{"formula": "orthorhombic Al₄SiC₄", "sg": "Pmmn", "xc": "LDA", "bulk modulus [GPa]": 182, "experiment": "Al4SiC4 (P63mc): bulk modulus = 182 GPa (powder, 295 K, energy-dispersive synchrotron X-ray diffraction to 6 GPa)"}
{"formula": "CsAsSeS5", "sg": "Pmn21", "xc": "r²SCAN+rVV10", "bulk modulus [GPa]": 12}
{"formula": "Hg2CdZnTe4", "sg": "R3m", "xc": "r²SCAN+rVV10", "bulk modulus [GPa]": 45}
{"formula": "tetragonal ZrTaRu₂SbTe", "sg": "P-4m2", "xc": "r2SCAN", "bulk modulus [GPa]": 168}
{"formula": "triclinic Ag₂MoO₅", "sg": "P-1", "xc": "r²SCAN+U", "bulk modulus [GPa]": 72}
{"formula": "Li2ZnMo2O8", "sg": "R3", "xc": "r²SCAN+U", "bulk modulus [GPa]": 22}
{"formula": "RaCaSiO4", "sg": "Pnma", "xc": "r2SCAN", "bulk modulus [GPa]": 88}
{"formula": "monoclinic Ni₃Pt₈Cu", "sg": "C2/m", "xc": "r2SCAN", "bulk modulus [GPa]": 236}
{"formula": "trigonal HfTi₂Ru₂Ir", "sg": "P-3m1", "xc": "r2SCAN", "bulk modulus [GPa]": 225}
{"formula": "monoclinic AsTeSe", "sg": "C2/m", "xc": "r²SCAN+rVV10", "bulk modulus [GPa]": 26}
{"formula": "orthorhombic Ti₂BC", "sg": "Cmcm", "xc": "LDA", "bulk modulus [GPa]": 242}
{"formula": "rhombohedral Hf₃SnC₂Sb", "sg": "R3m", "xc": "r2SCAN", "bulk modulus [GPa]": 58}
{"formula": "monoclinic MgAl₂Te₄", "sg": "Pc", "xc": "r²SCAN+rVV10", "bulk modulus [GPa]": 30}
{"formula": "Mo2Te3Se", "sg": "P21/m", "xc": "r²SCAN+rVV10", "bulk modulus [GPa]": 41}
{"formula": "rhombohedral K₂Ti(OH)₆", "sg": "R-3", "xc": "r²SCAN+rVV10", "bulk modulus [GPa]": 46}
{"formula": "orthorhombic K₃GaSiO₅", "sg": "Pna2₁", "xc": "r2SCAN", "bulk modulus [GPa]": 50}
{"formula": "rhombohedral InAlSbAs", "sg": "R3m", "xc": "r²SCAN+rVV10", "bulk modulus [GPa]": 59}
{"formula": "cubic Pt₉Si₂As₆", "sg": "Fm-3m", "xc": "r²SCAN+rVV10", "bulk modulus [GPa]": 141}
{"formula": "tetragonal K₄PbSnGe₂", "sg": "I-4", "xc": "r²SCAN+rVV10", "bulk modulus [GPa]": 17}
{"formula": "tetragonal Hf₃Re₂In", "sg": "P4/mmm", "xc": "r2SCAN", "bulk modulus [GPa]": 158}
{"formula": "Zr5Si4", "sg": "Pnma", "xc": "r2SCAN", "bulk modulus [GPa]": 138}
{"formula": "TiMnFe4Si2", "sg": "P4/mmm", "xc": "r2SCAN", "bulk modulus [GPa]": 245}
{"formula": "rhombohedral Ca₃GeSe₃S", "sg": "R3m", "xc": "r²SCAN+rVV10", "bulk modulus [GPa]": 58}
{"formula": "monoclinic B₁₄As₃P₁₁", "sg": "C2", "xc": "r²SCAN+rVV10", "bulk modulus [GPa]": 165}